Simulation summary

We ran PBEsol on Mg2ZnS3 (space group I-4m2) and found that its cell volume per atom is 21 Å³ per atom.
When FeNiB2 (space group Pmn21) is calculated with PBE, the cell volume per atom is 8 Å³ per atom.
When BaCaSn2O6 (space group Fm-3m) is calculated with PBEsol, the cell volume per atom is 14 Å³ per atom.
We ran MACE-MPA-0 (machine-learned potential) on LuNbO4 (space group P2/c) and found that its cell volume per atom is 12 Å³ per atom.
We ran SevenNet-l3i5 (machine-learned potential) on WPt (space group Pmma) and found that its cell volume per atom is 16 Å³ per atom.
When TaNbVC2N (space group Pm) is calculated with PBEsol, the cell volume per atom is 11 Å³ per atom.
When ThPd2Si2 (space group I4/mmm) is calculated with LDA, the cell volume per atom is 17 Å³ per atom.
We ran MACE-MPA-0 (machine-learned potential) on BaCaNb2O6 (space group P4/mmm) and found that its cell volume per atom is 14 Å³ per atom.
We ran MACE-MPA-0 (machine-learned potential) on Ga5P4As (space group R3m) and found that its cell volume per atom is 21 Å³ per atom.
When ZrTiO4 (space group C2/m) is calculated with SevenNet-0 (machine-learned potential), the cell volume per atom is 14 Å³ per atom.
We ran r2SCAN on InGaAl4P4As2 (space group C2) and found that its cell volume per atom is 22 Å³ per atom.
We ran PBE on Ge2Si (space group Cmcm) and found that its cell volume per atom is 23 Å³ per atom.
We ran PET-OMat-S (machine-learned potential) on MnFePdNi (space group Ama2) and found that its cell volume per atom is 13 Å³ per atom.
We ran SevenNet-0 (machine-learned potential) on Na2PdF4 (space group P21/c) and found that its cell volume per atom is 15 Å³ per atom.
When SnGe2SiO8 (space group Pm) is calculated with MACE-MPA-0+D3(BJ) (machine-learned potential), the cell volume per atom is 10 Å³ per atom.
We ran PBE+D3(BJ) on In2AsP (space group P-4m2) and found that its cell volume per atom is 27 Å³ per atom.
We ran LDA on Sn3SiC4 (space group P3m1) and found that its cell volume per atom is 14 Å³ per atom.
When Mg2Zn2CdO5 (space group Cm) is calculated with LDA, the cell volume per atom is 12 Å³ per atom.
We ran LDA on Al2TeSe (space group R3m) and found that its cell volume per atom is 27 Å³ per atom.
When KHg2 (Imma) is measured, the volume is 30.55 Å³/atom (diffraction). When KHg2 (space group Imma) is calculated with r2SCAN, the cell volume per atom is 32 Å³ per atom.
We ran PET-MAD-S 1.6+D3(BJ) (machine-learned potential) on Cs4HFI2 (space group Cmmm) and found that its cell volume per atom is 41 Å³ per atom.
As measured, GaN (P63mc) has a volume of 11.52 Å³/atom (diffraction). When α-GaN is calculated with PBE, the cell volume per atom is 12 Å³ per atom.
When In5GaSb5As (space group Cm) is calculated with AM05, the cell volume per atom is 33 Å³ per atom.
We ran PBE on AuCo3Sn4 (space group P2/m) and found that its cell volume per atom is 19 Å³ per atom.
We ran MACE-MPA-0 (machine-learned potential) on In2GaPAs2 (space group Imm2) and found that its cell volume per atom is 27 Å³ per atom.
We ran SevenNet-l3i5 (machine-learned potential) on Ta3Mn3Sb2 (space group Pmm2) and found that its cell volume per atom is 17 Å³ per atom.
We ran MACE-MPA-0+D3(BJ) (machine-learned potential) on Al4B4N4AsP3 (space group P-6m2) (remark: doubtful: it relaxed to a cell whose proportions differ from the given one's by over 8%) and found that its cell volume per atom is 13 Å³ per atom.
Experiment gives YS (Fm-3m) a volume of 20.65 Å³/atom (diffraction). We ran PET-OMAD-S (machine-learned potential) on YS (space group Immm) and found that its cell volume per atom is 20 Å³ per atom.
In the lab, Bi (R-3m) shows a volume of 35.07 Å³/atom (78 K, diffraction). We ran WC on rhombohedral Bi and found that its cell volume per atom is 35 Å³ per atom.
When In3PSb2 (space group P3m1) is calculated with PET-MAD-S 1.6 (machine-learned potential), the cell volume per atom is 32 Å³ per atom.
We ran PET-MAD-S 1.6 (machine-learned potential) on CuAu-I-type Ga2AsSb and found that its cell volume per atom is 26 Å³ per atom.
We ran LDA on Cd3SeTe2 (space group P3m1) and found that its cell volume per atom is 31 Å³ per atom.